Computed values

[DFT-PBEsol] SbGa2AlN4 [P-42m]: electronic DOS in a window of about ±0.2 eV centered on the Fermi energy = 0.279 states/eV per atom
[r2SCAN+rVV10] HfZrCN [P3m1]: electronic DOS in a window of about ±0.2 eV centered on the Fermi energy = 0.284 states/eV per atom, mean Fermi speed = 5.576 10⁵ m/s
[PBE+D3(BJ)] TaMoS4 [P-6m2]: electronic DOS in a window of about ±0.2 eV centered on the Fermi energy = 0.387 states/eV per atom, Hill shear modulus = 36.82 GPa, Young's modulus (Voigt–Reuss–Hill average) = 91.99 GPa, C11 = 212.7 GPa, C12 = 61.92 GPa, C13 = 8.86 GPa
[DFT-PBEsol] AgZn [Pm-3m], at the lattice parameters of MnZn: electronic DOS in a window of about ±0.2 eV centered on the Fermi energy = 0.213 states/eV per atom, mean Fermi speed = 14.72 10⁵ m/s, C11 = 289.8 GPa, C12 = 263.4 GPa, C44 = 134.8 GPa
[DFT-PBE] RhCuAl2 [P4mm], +2% biaxial strain in the (001) plane, other dimensions held: electronic DOS in a window of about ±0.2 eV centered on the Fermi energy = 0.463 states/eV per atom, mean Fermi speed = 4.790 10⁵ m/s, E_strain = 8.543 meV per atom
[rev-vdW-DF2] Si5C3Ge2 [Cm], +3.6% uniaxial strain along [001]: electronic DOS in a window of about ±0.2 eV centered on the Fermi energy = 0.232 states/eV per atom
[DFT (LDA)] Ni3Fe [C2/m]: electronic DOS in a window of about ±0.2 eV centered on the Fermi energy = 1.255 states/eV per atom, mean Fermi speed = 2.448 10⁵ m/s, spin polarization near the Fermi level = -72.19 %, highest spin magnetic moment among all atomic sites = 2.595 μ_B; vs experiment: Ni3Fe (Pm-3m): ordered moment = 2.75 μB (for Fe, neutron diffraction)
[PBE+SOC] ScAuGe [P63mc], under 15 GPa pressure (remark: doubtful): electronic DOS in a window of about ±0.2 eV centered on the Fermi energy = 0.194 states/eV per atom
[DFT-PBE] YPbPS [P4/mmm], -4.5% biaxial strain in the (001) plane: electronic DOS in a window of about ±0.2 eV centered on the Fermi energy = 0.052 states/eV per atom, E_strain = 69.91 meV per atom, mean biaxial stress (tension positive) = -11.12 GPa
[DFT-PBE] Hf2Ti2VSi3 [Pm], -0.75% biaxial strain in the (010) plane: electronic DOS in a window of about ±0.2 eV centered on the Fermi energy = 0.685 states/eV per atom, spin polarization near the Fermi level = 2.39 %, highest spin magnetic moment among all atomic sites = 0.456 μ_B, E_strain = 1.154 meV per atom, mean biaxial stress (tension positive) = -1.478 GPa
[DFT (LDA)] Fe3Co2Mn [P-3m1], ε_biax = -1% in the (10-10) plane: electronic DOS in a window of about ±0.2 eV centered on the Fermi energy = 1.181 states/eV per atom, spin polarization near the Fermi level = 14.27 %, highest spin magnetic moment among all atomic sites = 2.534 μ_B
[DFT-r2SCAN] hexagonal NiS, initial symmetry P-3m1: electronic DOS in a window of about ±0.2 eV centered on the Fermi energy = 0.640 states/eV per atom, mean Fermi speed = 3.402 10⁵ m/s
[DFT-r2SCAN] ZrAl3-type Pd3In [I4/mmm], relaxed from I4/mmm polymorph 1 (remark: doubtful): electronic DOS in a window of about ±0.2 eV centered on the Fermi energy = 0.270 states/eV per atom
[DFT-r2SCAN] δ-WN [P-6m2], +1.6% biaxial strain in the (0001) plane: electronic DOS in a window of about ±0.2 eV centered on the Fermi energy = 0.502 states/eV per atom, mean Fermi speed = 7.026 10⁵ m/s
[vdW-DF-cx] PdSi [Pmmn], under 8 GPa pressure: electronic DOS in a window of about ±0.2 eV centered on the Fermi energy = 0.244 states/eV per atom, mean Fermi speed = 7.255 10⁵ m/s
[DFT-PBE] face-centered cubic Au, ε_biax = +0.8% in the (001) plane: electronic DOS in a window of about ±0.2 eV centered on the Fermi energy = 0.282 states/eV per atom, mean Fermi speed = 13.47 10⁵ m/s